Ba3Y4O9 (#155) was studied in HSE06, where its computed energy gap equals 4.79 eV. Experimentally, Ba3Y4O9 (R3) has a band gap of 5.59 eV (powder, diffuse reflectance). LiCdInS3 (#8) was studied in HSE06+D3, where its computed energy gap equals 2.06 eV. Pa2GeO6 (#2) was studied in r2SCAN, where its computed energy gap equals 2.06 eV. Within G0W0 with spin-orbit coupling, Nb2Te3SeI4 (#1) is found to have a computed energy gap of 1.46 eV. Rb2CuNbTe4 (#70) was studied in DD-r2SCANH with spin-orbit coupling, where its computed energy gap equals 1.53 eV. LaBiW2O9 (#14) (NSP calculation) was studied in r2SCAN, where its computed energy gap equals 2.55 eV. YF3 (P-3c1) was studied in HSE06, where its computed energy gap equals 10.09 eV. Within r2SCAN, YBCO-247 (Ba4Y2Cu7O14) is found to have a computed energy gap of 0.00 eV. Within r2SCAN+rVV10, KYHfTiO6 (#14) is found to have a computed energy gap of 2.02 eV. Within GW (G0W0@r2SCAN), Be2Ga5P5Se2 (#44) (start: r²SCAN) is found to have a computed energy gap of 2.50 eV. CsRb2Bi2Nb3O12 (#155) was studied in r2SCAN, where its computed energy gap equals 3.54 eV. BaZn3S4 (#152) was studied in r2SCAN+rVV10, where its computed energy gap equals 2.49 eV. Within r2SCAN, Nb7C6 (#148) is found to have a computed energy gap of 0.00 eV. Within HSE06, SnMoO4F2 (#11) is found to have a computed energy gap of 4.33 eV. Within r2SCAN, MgTiN2 (#129) is found to have a computed energy gap of 0.87 eV. Within r2SCAN+rVV10, Nd3Cu3Sb4 (#220) (remark: 4f levels left out) is found to have a computed energy gap of 0.32 eV. BiGaF8 (C2/m) was studied in an optimally tuned hybrid with spin-orbit coupling, where its computed energy gap equals 7.48 eV. Mg4SnAs4 (#215) was studied in HSE06, where its computed energy gap equals 0.00 eV. Within DD-r2SCANH with spin-orbit coupling, PbPa2O6 (P-31m) is found to have a computed energy gap of 4.70 eV. HfMoSi2 (Pbam) was studied in r2SCAN, where its computed energy gap equals 0.00 eV. ordered MgSe0.2S0.8 (#166) was studied in HSE06, where its computed energy gap equals 3.55 eV. HfGe4O10 (#12) was studied in r2SCAN, where its computed energy gap equals 4.49 eV. Within r2SCAN, cubic zirconium dioxide is found to have a computed energy gap of 3.89 eV. In the lab, it shows a band gap of 5.8 eV (cubic fluorite, indirect). Within r2SCAN, Ca15MgIn31AlO64 (#160) is found to have a computed energy gap of 2.55 eV. Within G0W0 with spin-orbit coupling, Sr2MgCdSb2Te (R3m) is found to have a computed energy gap of 1.47 eV. CdSe2O5 (C2/c) was studied in HSE06, where its computed energy gap equals 4.60 eV. Ba2GaTaO6 (#225) was studied in HSE06, where its computed energy gap equals 5.58 eV. Within HSE06, Rh2TaVO8 (#44) is found to have a computed energy gap of 1.43 eV. Within r2SCAN+rVV10, La38As31Te10 (#12) is found to have a computed energy gap of 0.00 eV. Within r2SCAN+rVV10, MgSnSe2 (Pnma) is found to have a computed energy gap of 2.12 eV. Within r2SCAN, Ta5Zn (#11) is found to have a computed energy gap of 0.00 eV. Lu2GaAlO6 (#14) was studied in HSE06, where its computed energy gap equals 6.70 eV.